First-principles data

trigonal K3BiAs6Se12 (space group P-3) by r2SCAN meta-GGA → lattice constant a 9.842 Å, lattice constant c 7.874 Å, density 4.332 g/cm³, mean distance to the nearest neighbour 2.559 Å, shortest distance from K to its first shell of neighbours 3.306 Å, longest distance from K to its first shell of neighbours 4.154 Å [measured: a = 9.748, c = 7.652 Å (single crystal)]
Fe2CoNi (space group P-6m2) by r2SCAN meta-GGA → net magnetic moment 1.95 μB per atom
tetragonal Ti2MnRh2AuGa2 (space group P-4m2) by DFT (PBEsol) → lowest optical phonon at the zone centre (negative if imaginary) 69.14 cm⁻¹
ZrO2 (space group Pca21), +3% biaxial strain in the (010) plane, other dimensions held by HSE06 hybrid DFT → calculated smallest direct gap 5.827 eV, hole mass (harmonic mean over directions) 2.336 m_e, energy relative to the unstrained cell 23.64 meV/atom, mean in-plane stress, positive in tension 8.861 GPa [measured: unstrained ZrO2 (monoclinic, P21/c): smallest direct gap 5.3 eV (electron energy loss spectroscopy)]
Ta3MoSi2 (space group Fmm2) by TM (remark: doubtful: it includes the strain energy of another functional's geometry) → formation energy -0.61 eV per atom
rhombohedral SbB4P5 (space group R3m) by MS-B86bl (remark: doubtful: it includes the strain energy of another functional's geometry) → formation energy -0.24 eV per atom
tetragonal Ba2AgIn7 (space group P-4m2) by DFT (PBEsol) → volume 28.2 Å³ per atom
triclinic C6H4F4Br2P2 (space group P-1), at 1.5 GPa by r2SCAN+D3(BJ) → volume 13.8 Å³ per atom
hexagonal La2O3 (space group P-3m1), +1.5% shear strain between [1-100] and [0001] by r2SCAN+SOC (remark: doubtful) → hole mass (harmonic mean over directions) 1.663 m_e
tetragonal Na3CrO4 (space group I-42m) by CHGNet 0.3.0 (machine-learned potential) → lowest optical phonon at the zone centre (negative if imaginary) 77.60 cm⁻¹
tetragonal KCoF3 (space group P4/mmm), +1.5% uniaxial strain along [001] by r2SCAN meta-GGA → mean transverse strain -0.292 %
orthorhombic TaNbB3 (space group Amm2), +1% uniaxial strain along [010] by r2SCAN meta-GGA → density of states within about 0.2 eV of the Fermi level 0.254 states/eV per atom, energy relative to the unstrained cell 1.218 meV/atom, uniaxial stress, positive in tension 3.973 GPa
monoclinic AsSe2 (space group C2/m) by r2SCAN+D3(BJ) → shortest distance from Se to its first shell of neighbours 2.370 Å, longest distance from Se to its first shell of neighbours 2.701 Å
hexagonal Zr6ZnBi2 (space group P-62m) by SOGGA11 → volume 23.4 Å³ per atom
KNCO (space group R3m) by r2SCAN meta-GGA → mean electron effective mass 0.66 electron masses
hexagonal NbPt3S4Se4 (space group P-6m2) by rev-vdW-DF2 → density of states within about 0.4 eV of the Fermi level 0.616 states/eV per atom
rhombohedral Mg2CdSn2S5 (space group R3m) by DFT (PBEsol) → formation energy -0.85 eV per atom
tetragonal VAs (space group I4_1md) by optB86b-vdW → volume 15.0 Å³ per atom
tetragonal AsGaO2S (space group P4mm) by PBEsol+D3(BJ) → volume 14.0 Å³ per atom
antiperovskite Ba3SnO, +3% biaxial strain in the (001) plane, other dimensions held by r2SCANh+SOC → calculated smallest direct gap 0.346 eV, energy relative to the unstrained cell 17.93 meV/atom, mean in-plane stress, positive in tension 2.625 GPa
PbGeAs2 (space group I-42d), at 4 GPa by DFT (PBEsol) (remark: doubtful: it relaxed to a cell whose proportions differ from the given one's by over 8%) → volume 22.9 Å³ per atom
monoclinic SnGeSe2 (space group Pm) by HSE06@PBE → calculated smallest direct gap 1.353 eV
triclinic C4N5S3 (space group P-1), at 4.5 GPa by MS-PBEl → density of states within about 0.4 eV of the Fermi level 0.145 states/eV per atom
tetragonal HgI (space group I4/mmm), -2% biaxial strain in the (001) plane by MGGAC → calculated band gap 2.30 eV [measured: HgI (I4/mmm): band gap 2.37 eV (at 300 K, by optical absorption, on a single crystal)]